DFT results

formula & symmetry & case & functional & volume [Å³ per atom] & lab value \\
\hline
NaTaO3 & R-3 & - & PET-MAD-S 1.6+D3(BJ) (machine-learned potential) & 12.6 & NaTaO3 (Pnma): volume 12.54 Å³/atom (diffraction) \\
alpha-Si$_3$N$_4$ & - & (11$\bar{2}$0) biaxial strain, ε = +0.5% & MACE-MPA-0 (machine-learned potential) & 10.7 & unstrained Si3N4 (P31c): volume 10.49 Å³/atom (diffraction) \\
Pb$_4$HgRh & No. 97 & - & DFT (r2SCAN) & 25.5 & - \\
Al$_2$ScGaO$_6$ & No. 146 & (0001) biaxial strain, ε = -2% & DFT-PBEsol & 9.2 & - \\
galena (PbS) & Fm-3m & +1.6% uniaxial strain along [001] & PET-MAD-S 1.6 (machine-learned potential) & 27.1 & unstrained PbS (Fm-3m): volume 25.98 Å³/atom (200 K, diffraction) \\
Zn$_3$Mg$_5$Se$_6$Te$_2$ & No. 1 & P1 configuration, 54% heteroatomic pairs & DFT (LDA) & 25.5 & - \\
WSnS4 & P-6m2 & - & rev-vdW-DF2 & 20.3 & - \\
AgLi$_2$Cl$_3$ & No. 71 & (100) biaxial strain, ε = +2.4% & MACE-MPA-0+D3(BJ) (machine-learned potential) & 18.7 & - \\
MnBiKO$_4$ & No. 33 & - & PBE+U & 18.7 & - \\
Zn$_5$Cd$_2$MnO$_8$ & No. 156 & - & SevenNet-0 (machine-learned potential) & 13.7 & - \\
ε-Fe & - & [11$\bar{2}$0] axis strained uniaxially by +1.5% & EAM (force field) & 12.4 & unstrained Fe (Im-3m): volume 11.78 Å³/atom (diffraction) \\
Ni5Zn4Ga & P4/m & -3.6% uniaxial strain along [001] & PET-OMat-S (machine-learned potential) & 12.0 & - \\
AgNO$_2$ & No. 44 & [100] axis strained uniaxially by +2.4% & r2SCAN+D4 & 13.1 & unstrained AgNO2 (Imm2): volume 14.10 Å³/atom (diffraction) \\
portlandite (CaH$_2$O$_2$) & - & - & CHGNet 0.3.0+D3(BJ) (machine-learned potential) & 10.6 & volume 11.04 Å³/atom (diffraction) \\
TiMgO$_3$ & No. 140 & - & SevenNet-0 (machine-learned potential) & 10.7 & TiMgO3 (R-3): volume 10.25 Å³/atom (diffraction) \\
Ge$_2$Sb$_4$Se$_3$Te$_5$ & No. 160 & - & rev-vdW-DF2 & 28.1 & - \\
Ge$_2$Sn & No. 156 & - & GFN1-xTB (tight binding) & 26.9 & - \\
Nb$_4$Ta$_3$N$_7$ & No. 139 & (001) biaxial strain, ε = -1% & DFT-PBE & 10.7 & - \\
ZrHfCN & No. 160 & (0001) biaxial strain, ε = +2% & PET-OMAD-S (machine-learned potential) & 12.3 & - \\
Ga$_5$YN$_6$ & No. 164 & - & DFT (LDA) & 10.1 & - \\
SnPbAu$_4$P$_4$ & No. 38 & - & DFT-PBE & 21.4 & - \\
CoZnTe2 & P3m1 & +0.75% biaxial strain in the (11-20) plane & MACE-MPA-0 (machine-learned potential) & 26.9 & - \\
Nb$_3$NaK$_2$Se$_9$ & No. 156 & - & DFT-PBEsol & 27.0 & - \\
TiBiO$_3$ & No. 221 & - & DFT-PBE & 12.6 & - \\
Al$_2$In$_4$P$_3$Sb$_3$ & No. 8 & - & DFT (r2SCAN) & 28.1 & - \\
Bi$_2$AlGa & No. 115 & - & DFT (r2SCAN) & 32.2 & - \\
NbTiGe$_2$ & No. 38 & - & DFT-PBEsol & 16.2 & - \\
Mo$_2$HfN$_3$ & No. 12 & [010] axis strained uniaxially by +1.6% & DFT (r2SCAN) & 10.7 & - \\
α-NaFeO2-type InLiSe$_2$ & - & - & DFT (r2SCAN) & 21.7 & - \\
Sr$_2$OI$_2$ & No. 65 & - & DFT-PBE & 31.8 & Sr2OI2 (Ibam): volume 31.09 Å³/atom (173 K, diffraction) \\
Sn$_2$STe & No. 129 & at a pressure of 3 GPa & PET-MAD-S 1.6 (machine-learned potential) & 27.1 & - \\
MoTiSi$_2$ & No. 47 & - & PW91 & 14.5 & - \\